With HSE06+D3, we obtain for Ga8TeSe4S3 (space group P3m1, no. 156) a theoretical smallest direct gap of 1.107 eV.
Calculations on VCoSi (space group Pnma, no. 62) ((010) plane strained biaxially by +3%) with r2SCAN yield a lattice constant a of 6.109 Å, a lattice constant b of 3.397 Å, a lattice constant c of 6.974 Å, a density of 6.330 g/cm³, a mean distance to the nearest neighbour of 2.322 Å and a shortest distance from Si to its first shell of neighbours of 2.227 Å. Experiment gives VCoSi (Pnma) a = 5.941 Å (powder, Guinier X-ray diffraction, on the paper's own axes).
With HSE06, we obtain for CoNi2Sn8 (space group P-1, no. 2) a density of states within about 0.4 eV of the Fermi level of 0.343 states/eV per atom.
Calculations on TiAu2In (space group P4/mmm, no. 123) with PBEsol yield a lowest optical phonon at the zone centre (negative if imaginary) of 62.77 cm⁻¹.